compound & space group & system & expt. & functional & remark & result \\
\hline
rhombohedral KNbO$_3$ & R3m & pressurized to 2 GPa & KNbO3 (P4mm) at ambient pressure: volume = 12.98 Å³/atom (diffraction) & MACE-MPA-0 (machine-learned potential) & - & mean atomic volume 13.5 Å3/atom \\
SrAg$_4$AsBi & R3m & - & - & SCAN & - & density of states within about 0.2 eV of the Fermi energy 0.159 states/eV per atom \\
beta-Sn & - & biaxially strained by -1.5% in the (001) plane & unstrained Sn (β (white tin, tetragonal), I41/amd): a = 5.832, c = 3.181 Å (298 K); unstrained Sn (β (white), I41/amd): density = 7290 kg/m³, or 7.29 g/cm³ (293 K) & PBE & - & length of lattice vector a 5.843 Å; unit-cell parameter c 3.261 Å; density ρ 7.082 g cm⁻³; mean nearest-neighbour distance 3.033 Å; minimum first-shell distance around Sn 3.033 Å; longest Sn–neighbour distance in the first coordination sphere 3.261 Å \\
Mg$_2$CdZnO$_4$ & P4/mmm & biaxially strained by -0.5% in the (100) plane & - & PW91 & without LO-TO splitting & highest-frequency Γ mode without LO–TO splitting 559 cm⁻¹ \\
Fe$_2$Co$_5$Pd$_3$ & P3m1 & - & - & PBEsol & - & magnetization M 1.42 μ_B/atom \\
Pt$_3$PdGeSi$_3$ & Pm & - & - & PW91 & doubtful: it includes the strain energy of another functional's geometry & ΔE$_f$ -0.56 eV/atom \\
Zn3SeTe2 & P-3m1 & - & - & PBEsol & - & ΔE$_f$ -0.23 eV/atom \\
Sr2ZrTiO6 & P4/mbm & - & - & PBEsol & - & mean atomic volume 12.7 Å3/atom \\
ZrSiO$_4$ & P321 & in the GeSiO$_4$ lattice & - & PBE & - & harmonic mean of the directional hole effective masses 3.967 m₀ \\
BaSrTi$_2$O$_6$ & P4/mmm & - & - & revPBE & doubtful & harmonic mean of the directional hole effective masses 1.156 m₀ \\
GeC$_3$O$_8$ & C2 & [100] axis strained uniaxially by +3% & - & r²SCAN & - & length of lattice vector a 6.098 Å; unit-cell parameter b 5.866 Å; unit-cell parameter c 6.036 Å; density ρ 3.640 g cm⁻³; mean nearest-neighbour distance 1.403 Å; minimum first-shell distance around C 1.363 Å \\
GaNbO4 & P2/m & - & - & PBEsol & - & harmonic mean of the directional hole effective masses 1.264 m₀ \\